Formula & Symmetry & System & Theory & Remark & Result & lab value \\
\hline
rhombohedral BiSbSe2Te & R3m & - & PBE+D3(BJ) & - & electron effective mass 0.12 m₀ & - \\
rhombohedral BFO & R3c & - & GGA-PBEsol & not the ground state & ρ_calc 9.022 g/cc; nearest-neighbor distance averaged over all atoms 2.030 Å; a 5.459 Å; c 13.38 Å; average distance between Fe and its 6 nearest neighbours 1.964 Å & density = 8.38 g/cm³ (bulk), a = 5.58, c = 13.9 Å (rhombohedrally distorted perovskite R3c) \\
β-trisilicon tetranitride & - & carbon at the nitrogen position (site 2 of 2), site fraction 1/16 & HSE06@PBE & - & calculated maximum bandgap in the neighbourhood of the Fermi energy 2.428 eV; calculated energy separation between the highest filled and lowest empty states 1.716 eV; total spin moment ms of the cell 1 μ_B; max. atomic spin moment ms 0.228 μ_B & undoped Si3N4 (amorphous): band gap = 5.0 eV (298 K) \\
tetragonal WPt3 & I4/mmm & (100) face, film 9.8 angstroms in thickness & GGA-PBEsol & - & density of states N(E) averaged over approximately EF ± 0.2 eV 0.761 states/eV per atom & - \\
diamond cubic Si & Fd-3m & (110) surface, 9.6 Å film, hydrogen-capped & GGA-PBEsol & - & centre-to-centre vertical distance between the film's highest and lowest atoms other than hydrogen 7.644 Å; minimum pair distance r_min (H atoms omitted) 2.341 Å & - \\
monoclinic ordered Mg0.5Zn0.5O & Cm & copper at the zinc position, -1.5% biaxial strain in the (10-10) plane (cubic {211}), 1 in 9 substituted & SevenNet-l3i5 (machine-learned potential) & - & energy of substitution 2.54 eV & - \\
4H-ZnS & P63mc & (11-20) surface, 7.7 Å film & GGA-PBE & - & electron affinity 3.61 eV & ZnS (zincblende, F-43m): electron affinity = 3.9 eV \\
half-Heusler YAuSn & F-43m & - & PET-OMAD-S (machine-learned potential) & - & average volume per atom 24.4 A^3/atom & YAuSn (P63mc): volume = 22.87 Å³/atom (diffraction) \\
boron monophosphide & - & nanosheet & GLLB-SC & - & calculated band-gap energy 1.59 eV & - \\
rhombohedral GeBi2Te4 & R-3m & nanosheet, 1-layer slab & r2SCAN+rVV10 & - & calculated band-gap energy 1.22 eV & bulk GeBi2Te4 (R-3m): band gap = 0.2 eV \\
rhombohedral ordered GaSe0.5S0.5 & R3m & nanosheet, 3-layer stack & PBE+D3(BJ) & doubtful & electron affinity 4.50 eV & - \\
rhombohedral germanium(II) sulfide & R3m & - & GGA-PBE & - & average volume per atom 20.9 A^3/atom & GeS (Pnma): volume = 20.48 Å³/atom (diffraction) \\